## TiSi5O12 (C2, No. 5)
hybrid DFT (HSE06) results
calculated E_g: 6.5 eV

## Al7Sb3Te7 (R3, No. 146), (11-20) slab
r2SCAN+rVV10 results
surface energy σ: 0.3 J/m2

## Co3MnTaSc (R3m, No. 160)
DFT (r2SCAN) results
total magnetic moment per atom: 0.9 μB/atom

## MoOsIr2 (P2/m)
DFT (r2SCAN) results
bulk modulus K: 370 GPa

## TcNb10Bi4TeO36 (P1, No. 1)
DFT (r2SCAN) results
cell volume per atom: 13 A^3/atom

## Ni9As8 (Fm-3m, No. 225), (111) slab, non-spin-polarized
DFT (PBEsol) results
surface energy σ: 1.1 J/m2

## TlPSeS2 (Immm, No. 71)
G0W0 with spin-orbit coupling results
calculated E_g: 2.5 eV

## Ge2Si5H2 (Cmcm)
r2SCAN+D4 results
total magnetic moment per atom: 0.0 μB/atom

## CsSc6Te6Se3 (P-31m)
r2SCAN+rVV10 results
shear elastic modulus: 14 GPa
Young modulus: 36 GPa

## Al2CS (I-42d)
DFT (r2SCAN) results
ρ: 2.67 g/cm³
energy relative to competing phases: -23 meV per atom
E_coh per atom: 5.16 eV atom⁻¹

## Ti15AlO32 (I-4m2, No. 119), (100) slab, on: anion
r2SCAN+U results
H adsorption energy at an anion site: -2.93 eV

## TiHf2O6 (P2_1/c, No. 14)
r2SCAN+U results
shear elastic modulus: 74 GPa
Young modulus: 194 GPa

## CoScO3 (Ibca)
DFT (r2SCAN) results
total magnetic moment per atom: 0.0 μB/atom

## MgHg2Cd8RhS12 (P1)
r2SCAN+rVV10 results
bulk modulus K: 64 GPa

## HfNb3O6 (R-3), interstitial He
DFT (r2SCAN) results
remark: in a cell of 20 atoms
E_b of one added He atom: -0.01 eV
volume occupied by a single inserted He atom: 0.2 Å^3

## In2Mn5N5 (I4/mmm, No. 139)
DFT (r2SCAN) results
cell volume per atom: 12 A^3/atom

## SrZnO2 (P3121)
DD-r2SCANH with spin-orbit coupling results
calculated E_g: 5.1 eV
experimental value: SrZnO2 (Pnma): band gap 3.95 eV (nanostructure, optical absorption edge)

## PbP2O7 (P-1, No. 2), (001) slab
r2SCAN+rVV10 results
IE (semilocal DFT): 8.72 eV
E_vac − E_CBM (semilocal DFT): 5.79 eV

## Mn7O8 (Fm-3m), (210) surface
DFT (r2SCAN) results
surface energy σ: 1.0 J/m2

## Al2O3 (C2/c, No. 15)
DFT (r2SCAN) results
cell volume per atom: 9 A^3/atom
experimental value: Al2O3 (R-3c): volume 8.47 Å³/atom (300 K, diffraction)

## Ca3NTe (Pm-3m)
DFT (r2SCAN) results
shear elastic modulus: 40 GPa
Young modulus: 97 GPa

## Zr4HfMgN6 (Cmmm, No. 65)
DFT (r2SCAN) results
shear elastic modulus: 176 GPa
Young modulus: 427 GPa

## AgRb5P2 (R-3m, No. 166)
hybrid DFT (HSE06) results
calculated min. direct gap: 1.67 eV
calculated E_gap with SO coupling: 1.35 eV

## W2SiS6 (P2, No. 3)
an optimally tuned hybrid (PBE-based) results
tuned fraction of short-range exact exchange: 6.9 %
spread of the WF selected for tuning: 4.30 Å²

## CoNi4LiO6 (C2/m, No. 12)
r2SCAN+rVV10 results
ρ: 6.37 g/cm³
energy relative to competing phases: 37 meV per atom
E_coh per atom: 4.98 eV atom⁻¹

## Tc2NiO8 (P2_13, No. 198)
r2SCAN+U results
remark: the magnetic order is undecided
maximum magnetic moment on an individual atom: 1.71 Bohr magnetons
magnetization: 0.00 T
min(E_non-FM) − E_FM: -4 meV per magnetic atom

## HgMg23N16 (P1, No. 1)
r2SCANh results
calculated min. direct gap: 2.40 eV
calculated E_gap with SO coupling: 2.39 eV
ρ: 3.31 g/cm³
energy relative to competing phases: 49 meV per atom

## BaIn4O7 (Cmcm)
DFT (r2SCAN) results
ΔH_f: -1.9 eV atom⁻¹

## Sc3Ge6SbTe12 (P-1, No. 2)
r2SCAN+rVV10 results
ρ: 5.78 g/cm³
energy relative to competing phases: 53 meV per atom

## Sn5Cu4Ni2 (C2/c, No. 15), (100) slab, slab: large
RPBE results
RPBE ΔE_ads(*H): -0.11 eV
RPBE ΔE_ads(*S): -0.65 eV
hydrogen adsorption energy minus sulfur adsorption energy calculated with the RPBE functional: 0.54 eV

## Cd2Sb4SiBr8 (P3m1, No. 156)
hybrid DFT (HSE06) results
calculated min. direct gap: 1.42 eV

## Sn6NiDy2 (Cmmm, No. 65), (151) slab, non-spin-polarized
DFT (r2SCAN) results
work function: 4.2 eV